Task: estimate the hybrid DFT (HSE06) result for a sheet of alpha-GeSe (Pnma) (3 layers).
Answer: calculated smallest direct gap 1.471 eV
In experiments on GeSe (Pnma), the smallest direct gap is 1.52 eV (nanostructure, 4 layers, diffuse reflectance).

Task: estimate the optB86b-vdW result for Sb substituting for Ge (site 1 of 2) in Ge (P43212) (1 in 24) (remark: doubtful).
Answer: substitution energy 0.41 eV

Task: estimate the DFT (PBEsol) result for a neutral Ge vacancy (V_Ge) in β-Ge3N4 (28-atom cell).
Answer: net spin moment of the cell 4 μB

Q: What does DFT (PBEsol) give for a neutral Hf vacancy (V_Hf) (next to 2 C and 4 N) in Ti4Hf2C3N3 (Cm, #8) (36-atom cell)?
A: The density of states within about 0.4 eV of the Fermi level is 0.240 states/eV per atom.